Computed values

Cu6In3Lu2O12Sc (No. 162) by r²SCAN+U => volume per atom 13.8 Å3/atom
BaIr2Rh2Si4 (No. 12) by SCAN => volume per atom 17.3 Å3/atom
MoTa (No. 221) by r²SCAN => volume per atom 16.6 Å3/atom
As4SiZn3 (No. 121) by r²SCAN+rVV10 => volume per atom 21.5 Å3/atom
AlLa2O6Sc (No. 14) by r²SCAN => volume per atom 12.1 Å3/atom
Li2PtGe2 (I41/amd) by r²SCAN => volume per atom 15.9 Å3/atom
Cr2N3P (No. 36) by r²SCAN => volume per atom 10.4 Å3/atom
BaBe11As2P6 (I-4m2) by r²SCAN+rVV10 => volume per atom 14.6 Å3/atom
diniobium nitride (Nb2N) (No. 141) by PBEsol => volume per atom 13.1 Å3/atom
Hf3HgNd3O14Sb (No. 152) by r²SCAN => volume per atom 13.6 Å3/atom
CdTe2 (No. 58) by r²SCAN => volume per atom 32.4 Å3/atom
Bi2CdTe4 (No. 166) by r²SCAN+rVV10 => volume per atom 32.9 Å3/atom
ordered GaSe0.75S0.25 (No. 10) by HSE06+D3 => volume per atom 23.3 Å3/atom
Hf2TiIr3Zn3 (Cmcm) by r²SCAN => volume per atom 16.2 Å3/atom
BNiRe (No. 62) by r²SCAN => volume per atom 9.9 Å3/atom
B2CErFe2 (No. 139) by r²SCAN => volume per atom 11.1 Å3/atom
Ge9Ir2V2 (No. 44) by r²SCAN => volume per atom 20.0 Å3/atom
CuFe2N5P2 (No. 36) by r²SCAN+rVV10 => volume per atom 10.0 Å3/atom
ordered Cd0.5Zn0.5SiAs2 (No. 121) by r²SCAN => volume per atom 22.7 Å3/atom
Al2BeO6Sn (No. 62) by HSE06 => volume per atom 9.2 Å3/atom
TbB2C2 (P4/mbm) by r²SCAN => volume per atom 10.3 Å3/atom; vs experimental value: volume 10.29 Å³/atom (diffraction)
PtZnSn (F-43m) by r²SCAN => volume per atom 19.5 Å3/atom
Sr2MgBi2 (Cmc21) by r²SCAN+rVV10 => volume per atom 35.2 Å3/atom
Cs4Ge6Mg7Sb10 (No. 161) by r²SCAN+rVV10 => volume per atom 31.4 Å3/atom